Crystal	Symmetry	Case	measured	Theory	Remark	Theoretical band gap [eV]
CoNi4Al5	P3m1, no. 156	at 4 GPa	-	HSE06 hybrid DFT	-	0.00
Tl2Sc2Bi2S	I4/mmm, no. 139	-	-	rVV10	-	0.00
Pd5Ag2Sb	I4/mmm, no. 139	-	-	OFR2	-	0.00
Pd2AgCu3	I4/mmm	I4/mmm order with 67% unlike pairs	-	HSE06 hybrid DFT	-	0.00
CoNiCl6	R-3m, no. 166	-	-	r2SCAN+rVV10	-	0.00
AgCdSbS4	C2	C2 order	-	HSE06 hybrid DFT	-	1.31
CoNi3Si4	R3, no. 146	+3% biaxial strain in the (11-20) plane, other dimensions held	-	HSE06 hybrid DFT	-	0.00
ordered Mg2PdGa0.5Al0.5	P-6m2, no. 187	-	-	HSE06 hybrid DFT	-	0.00
SrBi2O6	P-31m, no. 162	at 7.5 GPa	SrBi2O6 (P-31m) at ambient pressure: optical gap = 2.0 eV (diffuse reflectance)	HSE06 hybrid DFT	-	3.07
CoNiAl2	P2_1/m, no. 11	-	-	DFT (PBEsol)	-	0.00
ordered Sn0.125Si0.875	P-4m2, no. 115	on the lattice of GeSi7	-	GFN1-xTB (tight binding)	doubtful: the gap is so narrow that the bands may be crossed or inverted	0.11
ordered ScTe0.75Se0.25	Cmmm, no. 65	-	-	MS-B86bl	-	0.00
Au2AlBSe4	I-4, no. 82	-	-	HSE06 hybrid DFT	-	1.32
CuAl2O4	Fd-3m	at 3 GPa	-	DFT (PBEsol)	-	0.00
cubic STO	-	-	band gap = 3.3 eV (perovskite)	PBEsol+U	-	2.22
YCu3P2	P-3m1	-	-	HSE06 hybrid DFT	-	0.00
Hf4ZrSnN8	Amm2, no. 38	+2.4% uniaxial strain along [010]	-	HSE06 hybrid DFT	-	1.09
TaCu3	Fm-3m	-	-	HISS	-	0.00
NiGeO2	P1	at 6 GPa	-	DFT (PBEsol)	-	0.00
rock salt quicklime	-	-	band gap = 7.0 eV (NaCl type, approximate value)	WC	-	3.57
Ta2Si5C7	R3m	-	-	GFN1-xTB (tight binding)	-	0.00
Fe2CoNi4	Imm2, no. 44	on the lattice of Fe2PtNi4	-	DFT (PBEsol)	-	0.00
BiTlF6	Fm-3m, no. 225	+2.4% uniaxial strain along [001], other dimensions held	-	HLE17	-	2.95
ordered Mg0.5Cd0.5Se0.5Te0.5	R3m, no. 160	-1% biaxial strain in the (10-10) plane	-	HLE17	-	1.83
WInO4	P-3m1, no. 164	-3% biaxial strain in the (10-10) plane	-	r2SCAN+rVV10	-	3.88
C9H3BCl4F2N2	P-1, no. 2	-	-	rVV10	-	1.34
ZrPt2S4Te2	C2/m	-	-	DFT (PBEsol)	-	0.20
BaPbBi2	Cmcm	-	-	HSE06 hybrid DFT	-	0.00
W2CrSe4Te2	P3m1, no. 156	-	-	GW (G₀W₀@r2SCAN)	-	0.85
Ge6Se5Te	C2/m	+1% uniaxial strain along [010], other dimensions held	-	GW (G₀W₀@r2SCAN)	doubtful: the gap is so narrow that the bands may be crossed or inverted	0.06
ZnAl2O4 spinel	Fd-3m	+3.6% biaxial strain in the (111) plane	-	PBEsol+D3(BJ)	-	3.26
Ti2Nb2CrN5	R-3m	R-3m order with 43% unlike pairs	-	HSE06 hybrid DFT	-	0.00